First-principles data

formula; symmetry; case; method; remark; result; measured
LuZn; Pm-3m, cubic; in the ZrZn lattice; DFT (r2SCAN); -; "electron-phonon coupling constant λ 0.462; electrons' mean free path at 300 K 4.282 nm"; -
Mn2Al3In; Fmmm; -; DFT (r2SCAN); -; net magnetic moment 0.73 μB per atom; -
LaTaO4; Cmc21; +3% biaxial strain in the (100) plane; DFT (PBEsol); -; lowest optical phonon at the zone centre (negative if imaginary) 71.12 cm⁻¹; -
AgCu5; P4/mmm; -; SCAN+rVV10; -; volume 12.2 Å³ per atom; -
PtRh3; Pmm2, orthorhombic; -; DFT (r2SCAN); -; "density of states within about 0.2 eV of the Fermi level 1.827 states/eV per atom; mean Fermi velocity 3.123 10⁵ m/s; Drude plasma energy (mean over directions) 7.404 eV; resistivity times mean free path, ρλ (mean over directions) 3.899 10⁻¹⁶ Ω m²"; -
PbGeSi6; R3m, rhombohedral; -; DFT (PBEsol); without LO-TO splitting; highest zone-center phonon frequency 463 cm⁻¹; -
BaSrZnAs2; Cmc21, orthorhombic; -; PET-OMat-S (machine-learned potential); -; formation energy -0.96 eV per atom; -
A15 Nb3Si; Pm-3n; -; optB86b-vdW; -; volume 16.5 Å³ per atom; Nb3Si (Pm-3m): volume 18.79 Å³/atom (diffraction)
γ-cesium lead iodide; -; +1% (001) biaxial strain, out-of-plane dimension fixed; r2SCAN+SOC; -; calculated band gap 2.19 eV; -
Ti2PtNiGe2; R3m, rhombohedral; under uniaxial strain of +1% in the [0001] direction; DFT (r2SCAN); -; calculated band gap 0.86 eV; -
Ti3Mo2; R-3m, rhombohedral; +1% biaxial strain parallel to (0001); MACE-MPA-0 (machine-learned potential); without LO-TO splitting; highest zone-center phonon frequency 220 cm⁻¹; -
Ba4LiZn3Ge4; I-42m, tetragonal; -; DFT (r2SCAN); without LO-TO splitting; highest zone-center phonon frequency 350 cm⁻¹; -
BaNi2P2; I4/mmm; -; hybrid DFT (HSE06); doubtful: it relaxed to a cell whose proportions differ from the given one's by over 8%; density of states within about 0.2 eV of the Fermi level 0.454 states/eV per atom; -
BaSrPH; P63mc; -; DFT (PBEsol); -; bulk modulus 34 GPa; -
Sr2ZnIn3; Cm, monoclinic; in the Sr2MgIn3 lattice; DFT (PBEsol); -; calculated band gap 0.00 eV; -
CaGa3Al4; P4/mmm; -; r2SCAN+D4; -; density of states within about 0.2 eV of the Fermi level 0.243 states/eV per atom; -
V4InC2Sb; P-6m2, hexagonal; -; hybrid DFT (HSE06); -; calculated band gap 0.00 eV; -
CdSnPAs; I212121, orthorhombic; -; DFT (PBEsol); -; bulk modulus 59 GPa; -
TiBiSe2; P-6m2; -; TM; -; formation energy -0.83 eV per atom; -
ZnCdSn3O8; Cm, monoclinic; -; r2SCAN+D3(BJ); -; "mean electronic relative permittivity 3.940; long-wavelength refractive index (mean over directions) 1.985"; -
ScLu2TaO7; Cmcm, orthorhombic; -; DFT (PBEsol); -; "hole mass (harmonic mean over directions) 1.732 m_e; shear modulus (Hill average) 90.59 GPa; Young's modulus (Hill average) 232.0 GPa; highest zone-centre vibration of the computed cell 906.8 cm⁻¹; Poisson's ratio (Hill average) 0.280; longitudinal speed of sound in a polycrystal 5.898 km/s"; -
Ca2LaTaO6; R-3, rhombohedral; pressure: 5 GPa; DFT (r2SCAN); -; calculated band gap 4.31 eV; -
Ag2SiSe3; P21/c; -2.4% uniaxial strain along [010]; DFT (PBEsol); -; volume 23.1 Å³ per atom; -
MoW3; Immm, orthorhombic; +2% biaxial strain parallel to (010); PET-OMat-S (machine-learned potential); -; "energy relative to the unstrained cell 18.29 meV/atom; mean in-plane stress, positive in tension 8.864 GPa"; -